DFT results

compound, space group, system, theory, remark, result, measured
zinc blende ZnSe, -, biaxially strained by +2% in the (111) plane, GW (G₀W₀@PBE), -, calculated band gap 2.11 eV, unstrained ZnSe (F-43m): band gap = 2.6 eV (0 K)
wurtzite ZnO, "P63mc, no. 186", "(0001)-plane biaxial strain: +3.6%, cell clamped out of plane", HSE06+D3(BJ), -, calculated lowest direct band-gap energy E_dir 2.385 eV, unstrained ZnO (P63mc): band gap = 3.2 eV (300 K)
S1 Te1 Zn2, "P3m1, no. 156", biaxially strained by +2% in the (0001) plane, PBEsol, -, volume per atom 24.1 Å3/atom, -
B1 Ca3 N3, "P4/mmm, no. 123", -, PBEsol, without LO-TO splitting, top zone-centre optical mode 1699 cm-1, -
Al4 Co3 Ru1, "Im-3m, no. 229", -, PBEsol, -, volume per atom 11.8 Å3/atom, -
C2 Ge1 Si1, "P-4m2, no. 115", -, PBEsol, -, Debye temperature from elastic wave velocities 881.0 K, -
fcc Ca, Fm-3m, -, PET-OMAD-S (machine-learned potential), -, K0 18 GPa, bulk modulus = 17.2 GPa
B2 VRu, -, -, MACE-MPA-0 (machine-learned potential), -, volume per atom 13.6 Å3/atom, volume = 13.37 Å³/atom (diffraction)
Nb1 Si1 Ta1, "P3m1, no. 156", -, LDA, -, volume per atom 16.9 Å3/atom, -
tetragonal PbTiO3, P4mm, -1% biaxial strain in the (001) plane, vdW-DF2, doubtful, me* 0.88 m_0, -
L12 CuPt3, "Pm-3m, no. 221", -, PET-OMAD-S (machine-learned potential), -, K0 236 GPa, -
N1 W1 Zr1, "P3m1, no. 156", -, r2SCAN, -, room-temperature resistivity 24.4 μΩ·cm, -
Ge1 S1 Se1, "P3m1, no. 156", -, LAK, -, calculated lowest direct band-gap energy E_dir 1.310 eV, -
WC-type NbN, "P-6m2, no. 187", biaxially strained by -2% in the (11-20) plane, PET-OMAD-S (machine-learned potential), without LO-TO splitting, top zone-centre optical mode 575 cm-1, -
Nb1 W3, "Pm-3m, no. 221", -, PBE, without LO-TO splitting, top zone-centre optical mode 222 cm-1, -
zinc-blende AlP, F-43m, at 1.5 GPa, PBEsol, -, lattice thermal conductivity (κxx + κyy + κzz)/3 at room temperature 88.05 W/(m K); directionally averaged lattice thermal conductivity at room temperature without isotope scattering 88.05 W/(m K), "AlP (zincblende, F-43m) at ambient pressure: thermal conductivity = 0.9 W/(cm K)"
Hf1 N4 Ti2 Zr1, "P4mm, no. 99", -, PBE, -, volume per atom 10.9 Å3/atom, -
Hf1 O2, "I41/amd, no. 141", lattice fixed to that of TiO2, PBEsol, -, static dielectric constant 15.1, unstrained Hf1 O2 (phase not stated): static permittivity = 25 (bulk value)
β-HgS, "F-43m, no. 216", P = 1 GPa, PBEsol, -, a 5.858 Å; crystal density 7.689 g/cm3; mean distance to the closest neighbouring atom 2.536 Å; minimum first-shell coordination distance d_min of Hg 2.536 Å; d_max from Hg to its first coordination shell 2.536 Å; volumetric strain -1.583 %, "HgS (metacinnabar (α', cubic), F-43m) at ambient pressure: density = 7.7 g/cm³; HgS (β, F-43m) at ambient pressure: a = 5.851 Å (single crystal)"
rock salt TaC, "Fm-3m, no. 225", -, PBE, -, K0 327 GPa, bulk modulus = 330 GPa
zinc blende BeTe, -, biaxially strained by +0.75% in the (001) plane, PBEsol, without LO-TO splitting, top zone-centre optical mode 466 cm-1, "BeTe (F-43m): highest zone-centre phonon = 461 cm⁻¹ (film, Raman scattering)"
P-Ti3AlC, -, biaxially strained by -0.75% in the (001) plane, r2SCAN+rVV10, -, volume per atom 14.2 Å3/atom, -
α-Cr, -, -, PBEsol, -, K0 284 GPa, bulk modulus = 160 GPa (298 K)
Mg2 S1 Se2 Sn1, "I4mm, no. 107", -, PET-OMat-S (machine-learned potential), -, volume per atom 22.8 Å3/atom, -
hcp Ti, -, -, PBEsol, -, "DOS within ~0.2 eV of EF 1.064 states/eV per atom; average vF 2.761 10⁵ m/s; Drude ħω_p (rms average over x, y and z) 3.945 eV; Drude plasma frequency for light polarized in the basal plane 3.912 eV; bare c-axis plasma frequency ωp,c 4.008 eV; direction-averaged resistivity scaling figure of merit (ρ0λ) 11.36 10⁻¹⁶ Ω m²", plasma energy = 2.52 eV (Drude fit by eye to infrared optical constants)
Lu, P63/mmc, +1% uniaxial strain along [0001], PBEsol, -, a 3.438 Å; c-axis length 5.402 Å; crystal density 10.51 g/cm3; mean distance to the closest neighbouring atom 3.352 Å; minimum first-shell coordination distance d_min of Lu 3.352 Å; d_max from Lu to its first coordination shell 3.438 Å, "unstrained Lu (hexagonal, P63/mmc): a = 3.51 Å, density = 9.84 g/cm³ (298 K)"
YScGaN3, P3m1, -, PBEsol, -, E_f -1.30 eV/atom, -
InB3N4, P-43m, -, PBEsol, -, volume per atom 8.0 Å3/atom, -
Mo2 Ta1, "I4/mmm, no. 139", -, r2SCAN, -, phonon-limited basal-plane resistivity at room temperature 3.896 μΩ·cm; phonon-limited resistivity along the c axis at room temperature 4.744 μΩ·cm; electron-phonon interaction constant lambda 0.189; mean free path le of conduction electrons at room temperature 23.67 nm, -
Al, Fm-3m, +0.5% biaxial strain in the (110) plane, MEAM (force field), -, volume per atom 16.6 Å3/atom, unstrained Al (Fm-3m): volume = 16.41 Å³/atom (diffraction)
hexagonal Li3P, P63/mmc, +1.5% biaxial strain in the (11-20) plane, HSE06, -, calculated band gap 1.30 eV, -
Hf2N2S, P-3m1, at 3 GPa, PBEsol, without LO-TO splitting, top zone-centre optical mode 640 cm-1, -